Simulation summary

Formula  Symmetry  observed  Method  Remark  Result
Au8Al2Si  Immm, orthorhombic  -  r²SCAN  elastically unstable  second-order elastic constant C11 192 GPa; second-order elastic constant C12 112 GPa; second-order elastic constant C13 128 GPa; second-order elastic constant C22 124 GPa; second-order elastic constant C23 81.6 GPa; second-order elastic constant C33 105 GPa
VCuZn2  P4/mmm  -  r²SCAN  -  modulus of rigidity (G) 59.6 GPa; Young modulus 154 GPa; ν 0.29; D_calc 7.73 g/cm³; B 124 GPa; universal anisotropy index (5G_V/GR + KV/KR − 6) 2.4
K2PaNpO6  Fm-3m  -  r2SCAN shifted to the HSE06 gap  -  photon energy hν at the 10 per micron onset of direct absorption 4.60 eV; 589 nm absorption coefficient due to k-conserving transitions 0.00 per μm; photovoltaic efficiency limit of a 0.5 μm film from direct optical transitions 3.6 %
YCoGa4  Pmma  -  r²SCAN  -  first-neighbor distance r(Co–Ga) 2.27 Å; first-neighbor distance r(Y–Co) 2.88 Å
SrAu8Al4  I4/mmm, tetragonal  -  r²SCAN  -  avg. Im ε_inter for λ from 800 to 2500 nm 50
Er3Ni6Si2  Im-3m, cubic  -  r²SCAN  metallic, and in good metals electrons carry most of the heat  K/G 1.72; compressional wave velocity 5.07 km/s; transverse speed of sound 2.90 km/s; average acoustic velocity 3.22 km/s; Debye temperature (ΘD) 391 K; κL,min 1.0 W/(m·K)
La2PdGa2  C2/m  -  r²SCAN  -  second-order elastic constant C46 3.6 GPa
Sr3Zn3Ga8  C2/m, monoclinic  -  r²SCAN  -  ħω_p (intraband, unscreened) 4.49 eV; minimum Drude plasma frequency over polarization directions 3.63 eV; ħω of the lowest plasmon 12.59 eV; localized surface plasmon resonance quality factor −ε1/ε2 at 633 nm 0.57; fraction of incident sunlight absorbed by an opaque specimen 32 %; visible transmittance T_vis at a film thickness of 10 nm 21 %
Sc3Co2Ge3  Cmcm, orthorhombic  volume 16.76 Å³/atom (diffraction)  r²SCAN  -  volume per atom 16 Å³ per atom
Na3ScRh2O6  C2/m, monoclinic  -  r²SCAN  -  average Bader charge of Na 0.87 e; average Bader charge of Sc 2.06 e; average Bader charge of Rh 1.27 e; average Bader charge of O -1.20 e
Ra2Cu2AmNbO8  P4/mmm, tetragonal  -  r2SCAN+U  -  Cu 3d PDOS per atom integrated over occupied states 9.3; copper 3d band centre (filled states only, Fermi level at zero) -4.52 eV; Am 6d PDOS per atom integrated over occupied states 1.3; americium 6d band centre (filled states only, Fermi level at zero) -4.46 eV; Am 5f PDOS per atom integrated over occupied states 6.2; americium 5f band centre (filled states only, Fermi level at zero) -0.80 eV
Ag2CuZnF6  P21/c, monoclinic  -  r2SCAN+U  -  average Bader charge of Ag 0.80 e; average Bader charge of Cu 1.44 e; average Bader charge of Zn 1.52 e; average Bader charge of F -0.76 e
Ba2SrMg  P4/mmm, tetragonal  -  r²SCAN  -  volume scaling exponent of the magnetic moment 2.01; B 12.1 GPa
MgGa2Al  Pnma, orthorhombic  -  r²SCAN  metallic, and in good metals electrons carry most of the heat  K/G 2.47; compressional wave velocity 4.79 km/s; transverse speed of sound 2.45 km/s; average acoustic velocity 2.75 km/s; Debye temperature (ΘD) 312 K; κL,min 0.78 W/(m·K)
NaBaPuCl6  P-31c, trigonal  -  r2SCAN+U  -  first-neighbor distance r(Pu–Cl) 2.74 Å; first-neighbor distance r(Na–Cl) 2.79 Å; first-neighbor distance r(Ba–Cl) 3.09 Å
Hf4SnAsN2  P-6m2  -  r²SCAN  -  intraband plasma frequency 4.63 eV; rms band velocity at the Fermi level 7.06 ×10⁵ m/s; ρλ 16.8 ×10⁻¹⁶ Ω m²; minimum plasma energy ħω_p 2.80 eV; maximum plasma frequency 5.32 eV; figure of merit ρλ along the optimal transport axis 12.8 ×10⁻¹⁶ Ω m²